Calculated properties

DFT (PBE) run on ReMo3S8 (P-6m2) finished: density of electronic states g(E) within roughly 0.4 eV on either side of the Fermi level = 0.255 states/eV per atom, electron spin polarization in an energy window around EF = 12.49 %, maximum site-projected spin moment = 0.278 Bohr magnetons
DFT (PBEsol) run on GeSiO4 (C2), +0.8% isotropic strain within the (001) plane finished: volume per atom = 16 Å^3/atom
DFT (PBEsol) run on ZnSnO2 (P3m1), keeping the HgZnO2 lattice (remark: doubtful: the gap is so narrow that the bands may be crossed or inverted) finished: computed minimum direct band gap = 0.444 eV
DFT (PBE) run on GeSi5 (P3m1), pressurized to 1 GPa (remark: without LO-TO splitting) finished: top zone-centre optical mode = 499 1/cm
PBE+D3 run on BiCu3P2Cl2 (Fmm2) finished: volume per atom = 20 Å^3/atom
DFT (PBE) run on Hf2CaSrO6 (P4/mmm) finished: volume per atom = 14 Å^3/atom
DFT (PBEsol) run on AlFeLa2O6 (P4/mmm) finished: volume per atom = 11 Å^3/atom
B3LYP run on tetradymite-type Sb2SeTe2, uniaxial ε_[11-20] = +2.25%, ε⊥ = 0 (remark: doubtful: the step to a band edge, which was taken from another method's bands, may not hold here) finished: computed Eg = 0.0 eV [expt.: unstrained Sb2SeTe2 (R-3m): band gap 0.34 eV (296 K, optical transmission)]
rev-vdW-DF2 run on AlBe (P-6m2), pressurized to 12 GPa finished: density of electronic states g(E) within roughly 0.2 eV on either side of the Fermi level = 0.383 states/eV per atom, mean Fermi velocity ⟨vF⟩ = 11.37 10⁵ m/s
LDA+SOC run on ZrHfSe4 (R-3m) finished: density of electronic states g(E) within roughly 0.2 eV on either side of the Fermi level = 0.396 states/eV per atom
DFT (r2SCAN) run on V2SnSiH2 (Pmm2) (remark: doubtful: it includes the strain energy of another functional's geometry) finished: formation energy per atom = 0.0 eV atom⁻¹
DFT (LDA) run on Sb4N3F3 (C2/m), at 3 GPa finished: computed Eg = 0.0 eV
DFT (PBE) run on vanadia (V2O5) (Cmmm) (remark: without LO-TO splitting) finished: top zone-centre optical mode = 699 1/cm [expt.: V2O5 (Pmmn): highest zone-centre phonon 992 cm⁻¹ (Raman spectroscopy)]
DFT (PBEsol) run on zirconium monogermanide (ZrGe) (Cmcm) finished: density = 6.549 g/cc, average distance from each atom to its closest neighbor = 2.755 Å, unit-cell edge length a = 3.764 Å, b-axis length = 6.505 Å, cell parameter along the c axis = 6.787 Å, ⟨d⟩ from the Zr site to its 10 NNs = 3.083 Å
DFT (PBE) run on CdRb2SeSO6 (R-3m) finished: me* = 0.63 m_0
DFT (PBE) run on CaCdAsI (Pmm2), on the lattice of CaMgAsI finished: average distance from each atom to its closest neighbor = 2.745 Å, ⟨d⟩ from the Cd site to its 2 NNs = 2.544 Å